Computed values

Crystal, Symmetry, System, Method, Remark, Calculated E_gap [eV], experiment
In8SiGe3O4, "C2, #5", -, DFT-r2SCAN, -, 0.00, -
V8Cr(101), "I4/mmm, #139", 11.1 Å thick layer, DFT-HSE06, -, 0.00, -
Hf4O, -, "(010) film, about 14 Å thick, with Sn for the outermost Hf", rev-vdW-DF2, -, 0.00, -
half-Heusler TmNiSb(110), -, 4.4 Å thick layer, PBEsol+DMFT, 4f levels left out, 0.00, "bulk TmNiSb (F-43m): band gap = 0.26 eV (polycrystal, 97% dense, Arrhenius fit of the intrinsic resistivity above 750 K)"
ordered Hg0.5Zn0.5O, "I-42d, #122", -, DFT-HSE06, -, 0.28, -
HfSn2SiO8, Immm, "(010) surface, 9.8 Å film", HSE03, -, 2.42, -
Y2Sc4Sn3O2, "I4/mmm, #139", -, DFT-HSE06, -, 0.00, -
ordered Hg0.25Zn0.75Se(11-20), "P3m1, #156", 6.1 Å thick layer, HISS, -, 3.01, -
NaP (sodium monophosphide), "P212121, #19", "(001) facet, 10.0 Å thick layer", DFT-HSE06, -, 1.67, -
Fe5Ge, "P-3m1, #164", -, DFT-HSE06, -, 0.00, -
YHBrI, "P63mc, #186", -, HISS, -, 4.51, -
Hf2ZrV2Se10, "C2/m, #12", -, r2SCAN+D3(BJ), -, 0.00, -